When tetragonal LaRuCrSi2 in I-4m2 is calculated with AM05, the magnetic moment is 0.42 μ_B/atom.
When tetragonal UPt2In in I4/mmm ((001)-plane biaxial strain: +3%, cell clamped out of plane) is calculated with HSE, the magnetic moment is 0.00 μ_B/atom.
We ran HSE12s on tetragonal Pu3Sn in P4mm and found that its magnetic moment is 0.00 μ_B/atom.
We ran GGA-PBEsol on cubic LaFe7O12 in Im-3 and found that its magnetic moment is 0.65 μ_B/atom.
When monoclinic Mn2Fe5Ni3 in P2/m is calculated with GGA-PBEsol (remark: doubtful), the magnetic moment is 0.89 μ_B/atom.
When FeCo5 in Cmmm is calculated with PBEsol+SOC, the magnetic moment is 1.78 μ_B/atom.
When antifluorite K2ReCl6 in Fm-3m is calculated with HSE (remark: not the ground state), the magnetic moment is 0.33 μ_B/atom.
We ran r²SCAN on SnVPt2Se8 in P2/m and found that its magnetic moment is 0.11 μ_B/atom.
Measurements on Fe3Ge (P63/mmc) find a saturation moment per atom of 1.43 μB (Ni3Sn type). We ran r²SCAN on D019 Fe3Ge in P63/mmc and found that its magnetic moment is 1.79 μ_B/atom.
When tetragonal Nb3Ru4Ni in I4/mmm is calculated with r²SCAN, the magnetic moment is 0.07 μ_B/atom.
When tetragonal Co2CuIn in P4/mmm is calculated with DFT-LDA, the magnetic moment is 0.68 μ_B/atom.
When rhombohedral MnFe3 in R-3m is calculated with SCAN (remark: doubtful: the run may have ended in a false, metastable or unconverged electronic or spin state), the magnetic moment is 1.90 μ_B/atom.
When hexagonal VPtAl in P63/mmc (in the ferromagnetic phase) is calculated with DFT-LDA (remark: doubtful), the magnetic moment is 0.00 μ_B/atom.
We ran PBEsol+U on trigonal BaMn2F6 in P-31m (120-degree spiral spin configuration) and found that its magnetic moment is 0.00 μ_B/atom.
We ran AM05+SOC on hexagonal UPtSn in P-62m (+1.5% [1-100] uniaxial strain) and found that its magnetic moment is 0.71 μ_B/atom.
We ran MVS on CoPd2Zn in P4mm (+0.75% biaxial strain in the (001) plane) and found that its magnetic moment is 0.49 μ_B/atom.
Measurements on Co2B (I4/mcm) find a saturation moment per atom of 0.5222 μB (single crystal, easy-axis spontaneous magnetization from Arrott-Belov plots). We ran AM05 on tetragonal Co2B in I4/mcm and found that its magnetic moment is 0.64 μ_B/atom.
When trigonal Mn2Ga2Si in P-3m1 ((0001) plane strained biaxially by -3%) is calculated with DFT-LDA, the magnetic moment is 0.50 μ_B/atom.
When rhombohedral ZnGd3O in R-3m (using the MgGd3O cell parameters) is calculated with LDA+U+SOC, the magnetic moment is 0.00 μ_B/atom.
When tetragonal MnAl2 in P4/mmm is calculated with r²SCAN, the magnetic moment is 0.61 μ_B/atom.
In the lab, NdCuAl (P-62m) shows a saturation moment per atom of 0.6 μB (Fe2P type, printed per rare-earth atom). We ran WC on NdCuAl in P-62m and found that its magnetic moment is 1.16 μ_B/atom.
We ran GGA-PBEsol on tetragonal FeGe2 in P4/mmm (in the ferromagnetic phase) and found that its magnetic moment is 0.05 μ_B/atom.
When Mn3CoFe6Ni6 in I4mm (+3% uniaxial strain along [001], other dimensions held) is calculated with HSE, the magnetic moment is 2.22 μ_B/atom.
When orthorhombic USn2 in Cmmm is calculated with HSE, the magnetic moment is 0.95 μ_B/atom.
We ran MS1 on monoclinic Na2AuCoO4 in Pm ((100) plane strained biaxially by +2%) and found that its magnetic moment is 0.00 μ_B/atom.
When tetragonal Co2CuIn2 in I4/mmm is calculated with r²SCAN, the magnetic moment is 0.69 μ_B/atom.
When tetragonal Fe4IrMnSi2 in P-4m2 is calculated with GGA-PBEsol, the magnetic moment is 1.03 μ_B/atom.
We ran GGA-PBEsol on CuFeBr2I2 in C2 and found that its magnetic moment is 0.00 μ_B/atom.
When PbMn2F6 in P-31m is calculated with GGA-PBEsol, the magnetic moment is 1.11 μ_B/atom.
We ran HSE on tetragonal Ba2FeTaO6 in P4/mmm (remark: not the ground state) and found that its magnetic moment is 0.50 μ_B/atom.
When trigonal RuTi2O6 in P312 is calculated with DFT-LDA, the magnetic moment is 0.19 μ_B/atom.
We ran r²SCAN on trigonal Co8PtIr in P3m1 and found that its magnetic moment is 1.50 μ_B/atom.